DFT-PBEsol gives Ba2 Li1 O4 Sc1 (P4/mmm) ((001) in-plane biaxial strain of -1%) an atomic volume of 17 A^3/atom.

DFT-PBEsol predicts that Ca6 Cd1 Sr1 (P4/mmm) has a formation energy of 0.0 eV/atom.

DFT-PBEsol gives corundum-type Ti₂O₃ ((10-10) in-plane biaxial strain of +0.5%) a lattice parameter c of 13.95 Å, a density of 4.660 g cm⁻³, an average nearest-neighbor distance ⟨d_NN⟩ of 2.002 Å, a minimum distance from Ti to its nearest neighbors of 2.001 Å, a largest Ti–ligand distance in the first coordination shell of 2.060 Å and an out-of-plane strain normal to (10-10) of -0.496 %. Measurements on unstrained Ti2O3 (R-3c) find a = 5.172, c = 13.68 Å. Measurements on unstrained Ti2O3 (hexagonal, R-3c) find a density of 4.6 g/cm³ (theoretical density).

GLLB-SC predicts that Ge2 Sc2 Te5 (P-3m1) (uniaxial strain ∥ [11-20]: +2.4%) has a calculated band gap of 1.1 eV.

DFT-PBEsol gives Mn2FePtCu4 (Pmm2) a calculated band gap of 0.0 eV.

PET-OMat-S (machine-learned potential) gives Li1 Ni2 O4 Sc1 (P4/mmm) a highest zone-center phonon frequency of the computed cell of 702.1 1/cm.

PET-OMat-S (machine-learned potential) gives Zr₂CH (R-3m) an atomic volume of 13 A^3/atom.

DFT (r2SCAN) gives Ge1 Mg1 N2 (R-3m) ((0001) in-plane biaxial strain of -1%) a calculated band gap of 3.1 eV. As measured, Ge1 Mg1 N2 (Pna21) has a band gap of 4.28 eV (film, optical transmittance).

DFT-PBE predicts that Hf1 O8 Ti1 Zr2 (I-42m) has an atomic volume of 11 A^3/atom.

DFT-PBEsol predicts that In1 O4 V1 (I4₁/a) ([110] axis strained by +1.5%, remaining dimensions unchanged) has an average nearest-neighbor distance ⟨d_NN⟩ of 1.820 Å, a minimum distance from V to its nearest neighbors of 1.733 Å and a largest V–ligand distance in the first coordination shell of 1.740 Å.

GFN1-xTB (tight binding) predicts that ordered AlP₀.₄As₀.₆ (R3m) ((0001) in-plane biaxial strain of +0.5%) has an atomic volume of 22 A^3/atom.

PBE+D3(BJ) predicts that B1 CdS has an atomic volume of 20 A^3/atom. In experiments on CdS (F-43m), the volume is 24.81 Å³/atom (diffraction).

DFT-PBE gives Cu2GaAlO4 (C2/m) (-1.5% biaxial strain in the (001) plane) a largest Ga–ligand distance in the first coordination shell of 2.022 Å.

PBE+D3(BJ) predicts that Bi1 S3 Sb1 (Cm) has a calculated E_g (direct) of 0.623 eV.

DFT-PBE predicts that cubic perovskite PbTiO₃ has a G_Hill of 91.00 GPa, a Young's modulus (Voigt–Reuss–Hill average) of 232.5 GPa, an elastic modulus C11 of 285.4 GPa, an elastic modulus C12 of 118.3 GPa and an elastic modulus C44 of 96.37 GPa. Experiment gives it a C11 of 234 GPa (cubic paraelectric, 783 K) and a C44 of 62 GPa (cubic paraelectric, 783 K). Experiment gives PbTiO3 (P4mm) a Young's modulus of 81 GPa (298 K).

DFT (r2SCAN) gives C2 Si1 Zr1 (R3m) (remark: without LO-TO splitting) a highest optical phonon frequency at Γ of 776 1/cm.